Computed values

compound & space group & case & functional & remark & result & measured \\
\hline
NiIn$_3$ & Pnma, orthorhombic & - & r²SCAN+rVV10 & - & volume 19.6 A^3/atom & - \\
Fe2VSe3 & Cmcm & - & r²SCAN & - & highest magnetic moment on any atom 3.26 μB; J$_s$ 0.00 T; magnitude of the spin polarisation of the Fermi-level density of states 0.00 %; E(lowest non-FM order) − E(FM) -134 meV per magnetic atom & - \\
MgPt4Ag & Cmmm & - & r²SCAN & - & net magnetic moment μ 0.00 μB per atom & - \\
Ba7HfN6 & Pbcn & - & r²SCAN+rVV10 & - & equilibrium crystal shape (ECS) elongation 1.03; area fraction of the dominant facet family in the Wulff shape 49 %; Wulff-averaged surface energy 0.75 J m⁻²; E$_f$ of a 5 nm nanoparticle -0.802 eV atom⁻¹ & - \\
santarosaite (copper metaborate) & - & - & r²SCAN & the magnetic order is undecided & highest magnetic moment on any atom 0.70 μB; J$_s$ 0.13 T; E(lowest non-FM order) − E(FM) -4 meV per magnetic atom & - \\
Mg$_2$AsN$_3$ & Cmc2$_1$, orthorhombic & - & HSE06 with spin-orbit coupling where it matters, at 300 K & - & n-type DOS effective mass m$_d$* at the HSE06 level 0.29 m0 & - \\
LiY$_{27}$B$_{53}$ & P-6m2, hexagonal & - & GGA-PBEsol & - & enthalpy of formation -0.59 eV atom⁻¹ & - \\
In5As3Se3 & Pmm2 & (110) surface & r²SCAN & - & adsorption energy of the undissociated H$_2$ molecule with the r²SCAN meta-GGA -0.08 eV & - \\
Ag$_4$GaIr$_3$(SO$_4$)$_8$ & P-1, triclinic & - & r²SCANh & - & density 5.11 g/cm³; energy above the lowest-energy combination of other phases 0 meV per atom & - \\
As$_2$Te$_2$Se & R-3m, rhombohedral & Zn substituting for As (Zn$_{\mathrm{As}}$) & a hydrogen-like model (on r²SCAN+rVV10's band mass) & a hydrogen-like estimate & E$_A$ − E$_V$ 0.00 eV; ionization energy of the deepest defect level, measured from the nearer band edge 0.00 eV & - \\
6H-perovskite LiBa$_3$Ir$_2$O$_9$ & - & NSP calculation & r²SCAN & - & volume 13.7 A^3/atom & LiBa3Ir2O9 (P63/mmc): volume 13.80 Å³/atom (diffraction) \\
MnRhGe & Pnma & - & r²SCAN & - & enthalpy of formation -0.51 eV atom⁻¹ & - \\
Tb3Se2 & R-3m & - & r²SCAN+rVV10 & 4f moments left out & net magnetic moment μ 0.21 μB per atom & - \\
Tl2Ba3O6 & I4/mmm & - & r²SCAN+rVV10 & - & net magnetic moment μ 0.00 μB per atom & - \\
NiIn$_{15}$Sb$_8$P$_8$ & C2, monoclinic & - & r²SCAN+rVV10 & - & density 5.39 g/cm³; energy above the lowest-energy combination of other phases 78 meV per atom; cohesion energy 3.19 eV atom⁻¹; electronic density of states at the Fermi level N(E$_F$) 0.19 per eV per atom & - \\
Pb$_{15}$BiSe$_{16}$ & Im-3m, cubic & - & r²SCAN+rVV10 & - & net magnetic moment μ 0.00 μB per atom & - \\